* WReO6 in P4/mmm, P4/mmm starting geometry: r2SCAN theoretical band gap 0.0 eV
* SiGe in P3m1: PBEsol Debye temperature derived from elastic moduli 444.4 K
* Ir3Co2Al5 in C2/m: PBE crystal density 10.59 g/cm3, average distance from each atom to its closest neighbor 2.524 Å, a 12.56 Å, cell length b 4.187 Å, c lattice constant 5.143 Å, β angle of the conventional unit cell 106.0 deg
* TiSiO4 in C2/m, +3% uniaxial strain along [010]: r2SCAN maximum first-shell bond length around titanium 1.959 Å, ⟨ε⊥⟩ -0.757 %
* PdCo5 in P-6m2, +2.4% (11-20) biaxial strain: PBE (remark: doubtful) strain energy Es 13.52 meV atom⁻¹
* SnNb2Te6, two-dimensional structure: SCAN (remark: doubtful) density of states within about 0.2 eV of the Fermi energy 0.418 states/eV per atom
* WCrN in P4/nmm: rSCAN density of states within about 0.2 eV of the Fermi energy 0.451 states/eV per atom
* Al4PAs3 in Amm2: PBEsol crystal density 3.398 g/cm3, average distance from each atom to its closest neighbor 2.416 Å, a 3.978 Å, cell length b 7.952 Å, c lattice constant 11.24 Å, average distance from the Al site to its 4 nearest neighbors 2.435 Å
* Sn5C3 in Pmm2: PET-MAD-S 1.6 (machine-learned potential) average volume per atom 20 A^3/atom
* ScAlTe3 in P3m1: LDA ΔEf -0.6 eV/atom
* Ga2Ni2Sn in P4/mbm: PBE crystal density 8.148 g/cm3, average distance from each atom to its closest neighbor 2.614 Å, a 7.257 Å, c lattice constant 2.907 Å, average distance from the Ga site to its 6 nearest neighbors 2.574 Å
* HfWO5 in Pmn21, +2% (100) biaxial strain: r2SCAN a 3.788 Å, cell length b 4.004 Å, c lattice constant 13.47 Å, crystal density 7.189 g/cm3, average distance from each atom to its closest neighbor 1.899 Å, shortest Hf–neighbor distance in the first coordination shell 1.999 Å
* HfTi3O8 in Immm, -0.75% axial strain in the [010] direction: GFN1-xTB (tight binding) mh* (harmonic average over directions) 0.787 m_e, strain energy Es 0.456 meV atom⁻¹, uniaxial stress (+ tensile, − compressive) -2.002 GPa
* InGaS2, two-dimensional structure, strained +0.5% along both in-plane axes: r2SCAN effective mass of electrons 0.23 m_e
* Li4Cr5O12 in P-3: PBE+U ΔEf -2.1 eV/atom
* C15 ScAl2, at 10 GPa: PET-OMAD-S (machine-learned potential) lowest Γ-point phonon frequency excluding acoustic modes (imaginary reported as negative) 162.5 cm⁻¹
* WMo in R-3m, at 6 GPa: SevenNet-l3i5 (machine-learned potential) (remark: doubtful: it relaxed to a cell whose proportions differ from the given one's by over 8%; without LO-TO splitting) highest phonon wavenumber at q = 0 (without LO–TO splitting) 179 cm⁻¹
* ZnSnF6 in Pm, +2% (100) biaxial strain: PBE+D3(BJ) effective mass of electrons 0.48 m_e
* cubic Na3PSe4 in I-43m: PBE (remark: doubtful) ε(0) 13
* GeS in Cmcm, in the unit cell of GeSe: GW (G0W0 from PBEsol) theoretical band gap 1.5 eV; vs observed: unstrained GeS (orthorhombic layered, Pnma): band gap = 1.69 eV (80 K, optical absorption)
* Mg10TlCd in C2: r2SCAN theoretical band gap 0.0 eV
* WSSe, two-dimensional structure: SCAN (remark: doubtful) ionization energy 5.4 eV
* Li2VSe2 in P-4m2, P-4m2 atomic arrangement with 33% mixed pairs: r2SCAN theoretical band gap 0.0 eV
* SiGe7 in Cm: GFN1-xTB (tight binding) average volume per atom 24 A^3/atom
* CoNiSi4 in R-3m, (10-10) plane strained biaxially by +2%, remaining dimensions unchanged: PBEsol theoretical band gap 0.0 eV
* AuO2 in Cmcm, +1.6% axial strain in the [100] direction: PBE+D3(BJ) maximum first-shell bond length around oxygen 1.997 Å, ⟨ε⊥⟩ -0.988 %
* K2CO3 in P21/c: r2SCAN ΔE relative to P63/mmc -14.64 meV atom⁻¹
* SnSi3C4 in Amm2: PET-OMat-S (machine-learned potential) ΔEf 0.1 eV/atom
* GaAl2B3N6 in P3m1, +3% shear strain between [11-20] and [1-100]: r2SCAN ε(0) 11
* IrCo2 in P-3m1: PBEsol (remark: not the ground state) net magnetization 1.1 μB/atom
* CuZnO2 in P3m1: PBEsol (remark: without LO-TO splitting) highest phonon wavenumber at q = 0 (without LO–TO splitting) 486 cm⁻¹
* yuanjiangite (AuSn), +3% (10-10) biaxial strain: r2SCAN c lattice constant 5.768 Å, crystal density 11.16 g/cm3, average distance from each atom to its closest neighbor 2.878 Å, shortest Sn–neighbor distance in the first coordination shell 2.878 Å, maximum first-shell bond length around tin 2.900 Å, strain perpendicular to the (10-10) plane -3.966 %; vs observed: unstrained AuSn (NiAs type, P63/mmc): a = 4.32, c = 5.53 Å, density = 11.6 g/cm³